First-principles data

## MoO3-II, uniaxially strained by +3% along [100]
rev-vdW-DF2 results
mean atomic volume: 12.9 A^3/atom
expt.: unstrained MoO3 (Pnma): volume = 12.69 Å³/atom (diffraction)

## orthorhombic ordered Si0.5Ge0.4Sn0.1 (space group Imm2), uniaxially strained by -1.2% along [001]
r2SCAN meta-GGA results
mean atomic volume: 22.3 A^3/atom

## tetragonal PdAg4Zn4 (space group I4/mmm)
HSE06 hybrid DFT results
mean atomic volume: 15.9 A^3/atom

## monoclinic ZrMnO4 (space group P21/c)
DFT (PBEsol) results
mean atomic volume: 10.8 A^3/atom

## monoclinic YAu3O6 (space group C2/m)
r2SCAN meta-GGA results
mean atomic volume: 14.1 A^3/atom

## orthorhombic MgZr3Ir2NiIn2 (space group Amm2)
DFT-LDA results
mean atomic volume: 17.5 A^3/atom

## trigonal Ga3AlPAs3 (space group P3m1), (10-10) in-plane biaxial strain of +2%
CHGNet 0.3.0 (machine-learned potential) results
mean atomic volume: 23.2 A^3/atom

## gamma-ZrH, (001) in-plane biaxial strain of +0.8%
DFT-LDA results
mean atomic volume: 12.5 A^3/atom
expt.: unstrained ZrH (P42/mmc): volume = 13.01 Å³/atom (diffraction)

## trigonal Mo2S2SeTe (space group P3m1), (0001) in-plane biaxial strain of -3%
DFT-LDA results
mean atomic volume: 18.4 A^3/atom

## Sc3Sn (space group Pm-3m)
vdW-DF2 results
mean atomic volume: 23.8 A^3/atom

## tetragonal Ti4Ag3Au5 (space group I4mm)
MACE-MPA-0 (machine-learned potential) results
remark: doubtful: it relaxed to a cell whose proportions differ from the given one's by over 8%
mean atomic volume: 17.6 A^3/atom

## cubic IrRh7 (space group Fm-3m)
BLYP results
mean atomic volume: 14.9 A^3/atom